Calculated properties

* trigonal GaAsSiS (#156): SevenNet-l3i5+D3(BJ) (machine-learned potential) lowest zone-center optical phonon frequency (negative if imaginary) 60.85 cm-1
* tetragonal Zn3Ti2Hf (#123): vdW-DF3-opt2 lowest zone-center optical phonon frequency (negative if imaginary) 94.66 cm-1
* CsLi2Cl2I (P21/m): HSE06 lowest zone-center optical phonon frequency (negative if imaginary) 22.80 cm-1
* Ti4CuInC2 (P-6m2): PBEsol lowest zone-center optical phonon frequency (negative if imaginary) 48.80 cm-1
* CuZnI3Br (P1): rVV10 lowest zone-center optical phonon frequency (negative if imaginary) 43.55 cm-1
* oxide argyrodite Li6PO5Br: SOGGA lowest zone-center optical phonon frequency (negative if imaginary) 82.17 cm-1, direction-averaged optical dielectric constant 2.955, isotropically averaged refractive index n(λ → ∞) 1.719, n_e − n_o 0.000
* cubic Sc4PSe3 (#221), (111) plane strained biaxially by -2%: PBEsol lowest zone-center optical phonon frequency (negative if imaginary) 72.16 cm-1
* Ti3RuCN (Imm2): MACE-MPA-0 (machine-learned potential) lowest zone-center optical phonon frequency (negative if imaginary) 94.79 cm-1
* L12 Al3Ti (#221): PBEsol lowest zone-center optical phonon frequency (negative if imaginary) 262.5 cm-1
* Mn2CoZn (P4mm), at 5 GPa: r2SCAN lowest zone-center optical phonon frequency (negative if imaginary) 188.2 cm-1
* W2CuNi (Pmm2): SevenNet-l3i5 (machine-learned potential) lowest zone-center optical phonon frequency (negative if imaginary) -34.02 cm-1
* trigonal ordered In0.5Ga0.5N (#156): PBEsol lowest zone-center optical phonon frequency (negative if imaginary) 105.0 cm-1
* wurtzite AlN (P63mc), -0.5% uniaxial strain along [0001]: PBEsol lowest zone-center optical phonon frequency (negative if imaginary) 236.4 cm-1, average lattice thermal conductivity at 300 K 310.0 W/m·K, κ_lat ⊥ c at 300 K 320.1 W/m·K, lattice thermal conductivity parallel to c (300 K) 289.7 W/m·K, κ_l,avg (300 K, no isotope scattering) 310.3 W/m·K [measured: unstrained AlN (P63mc): thermal conductivity 285 W/(m K) (300 K), thermal conductivity 285 W/(m K) (295 K)]
* trigonal AlGa2BP4 (#156), (10-10) plane strained biaxially by +1.5%: PBEsol lowest zone-center optical phonon frequency (negative if imaginary) 68.97 cm-1
* trigonal TiSeTe (#164): r2SCAN+D3(BJ) lowest zone-center optical phonon frequency (negative if imaginary) 28.96 cm-1
* monoclinic ordered MgSiP0.5Sb0.5As (#5): PBEsol lowest zone-center optical phonon frequency (negative if imaginary) 65.35 cm-1